Calculated properties

1. ordered Mg$_{0.5}$Cd$_{0.5}$Ga$_{2}$O$_{4}$ (space group F-43m): HISS calculated electronic band gap 5.1 eV
2. ordered Mg$_{0.25}$Cd$_{0.5}$Zn$_{0.25}$Te (space group Cm): SCAN calculated electronic band gap 1.3 eV
3. RhCo4 (space group R-3m): PBEsol calculated electronic band gap 0.0 eV
4. In$_{5}$Ga$_{2}$Sb$_{7}$ (space group I-4m2): HSE06 calculated electronic band gap 0.3 eV
5. germanium(II) sulfide (space group P2$_{1}$3): PBEsol+SOC (remark: doubtful: the gap is so narrow that the bands may be crossed or inverted) calculated electronic band gap 0.1 eV [observed: GeS (phase not stated): band gap = 1.65 eV (direct)]
6. yttrium vanadate (space group I4$_{1}$/amd): HSE06 calculated electronic band gap 4.5 eV [observed: band gap = 3.8 eV (zircon, single crystal, optical absorption and reflectance)]
7. BaGeS$_{2}$ (space group Pm): optB88-vdW calculated electronic band gap 1.2 eV
8. CH$_{5}$NO$_{2}$ (space group Pc), under 1 GPa pressure: DD-RSH-CAM calculated electronic band gap 9.7 eV